Calculated properties

As measured, NbLiO3 (R3c) has a volume of 10.62 Å³/atom (diffraction). At the DFT (PBE) level, ferroelectric NbLiO₃ shows a volume of 11 Å³/atom.
At the DFT-LDA level, ordered Ba₀.₅Sr₀.₅TiO₃ (space group Fm3̄m, No. 225) shows a volume of 12 Å³/atom.
In experiments on KCl (Fm-3m), the volume is 31.15 Å³/atom (diffraction). According to PW91, KCl has a volume of 32 Å³/atom.
According to DFT-LDA, BiSb₃S₂Te₄ (space group Cm, No. 8) has a volume of 29 Å³/atom.
At the PET-OMat-S (machine-learned potential) level, Ti₃ScN₄ (space group Pm3̄m, No. 221) shows a volume of 10 Å³/atom.
In the lab, NbSe2 (P-6m2) shows a volume of 22.24 Å³/atom (diffraction). According to PBE+D3(BJ), NbSe₂ (space group P6₃/mmc, No. 194) has a volume of 21 Å³/atom.
At the PET-OMAD-S (machine-learned potential) level, In3Al2GaP5As (space group P1) shows a volume of 23 Å³/atom.
According to DFT (PBE), Pb₄C₃Ge (space group P3m1, No. 156) has a volume of 22 Å³/atom.